According to optB88-vdW, an isolated sheet of NbSe2 has a work function Φ of 5.70 eV.
At the HSE06 level, a sheet of H2MnO2 shows a theoretical energy band gap of 1.80 eV.
According to PBE+D3(BJ), GeO2 (space group I41/amd) has a ΔE relative to P6222 of -65.69 meV atom⁻¹.
According to LDA, K2HgZnAs2 (space group P-6m2) (remark: without LO-TO splitting) has a maximum zone-center phonon frequency (no LO-TO splitting) of 220 cm⁻¹.
According to PBE+D3(BJ), ZrTiS4 (space group P-3m1) (-2.4% biaxial strain in the (0001) plane) has an energy relative to the unstrained structure of 13.14 meV atom⁻¹ and an average in-plane stress (tensile positive) of -4.260 GPa.
According to PBEsol, Sc2HfO5 (space group Cmc21) (-1.2% uniaxial strain along [100]) has an energy relative to the unstrained structure of 1.300 meV atom⁻¹ and a longitudinal stress in uniaxial tension (+) or compression (−) of -2.448 GPa.
At the optB88-vdW level, Cu3Au-type MnNi3 shows a volume of 11.1 Å^3/atom. Experimentally, it has a volume of 11.60 Å³/atom (diffraction).
According to PBE, Zr2GeSiO8 (space group Imm2) has a volume of 11.0 Å^3/atom.
At the GFN1-xTB (tight binding) level, NbRu3O8 (space group Cmmm) (at 2 GPa) shows a volume of 10.6 Å^3/atom.
At the SCAN level, SnWSe4 (space group P2/m) (remark: doubtful: it includes the strain energy of another functional's geometry) shows a formation energy per atom of -0.22 eV per atom.
At the PW91 level, Li2In3Sn2Pb (space group Pmmm) (+1.5% biaxial strain in the (001) plane, other dimensions held) (remark: doubtful) shows an energy relative to the unstrained structure of 2.723 meV atom⁻¹.
At the PBEsol level, LaPd2 (space group P6/mmm) (+2% biaxial strain in the (0001) plane, other dimensions held) shows a N(E) within ~0.2 eV of EF of 0.594 states/eV per atom, an average Fermi velocity of 4.259 10⁵ m/s, an energy relative to the unstrained structure of 14.28 meV atom⁻¹ and an average in-plane stress (tensile positive) of 5.127 GPa.
At the SCAN level, defect chalcopyrite CdAl2S4 (space group I-4) shows a conduction-band effective mass of 0.29 m_e.
At the PBEsol level, ZrWTi2C4 (space group R-3m) (-3% biaxial strain in the (0001) plane) shows an εzz (z normal to the (0001) plane) of 2.077 %.
According to WC, SiSe2 (space group Ibam) has a theoretical direct gap Eg,dir of 1.695 eV.
According to PET-OMAD-S (machine-learned potential), Pb2STe (space group Pm) has a volume of 31.0 Å^3/atom.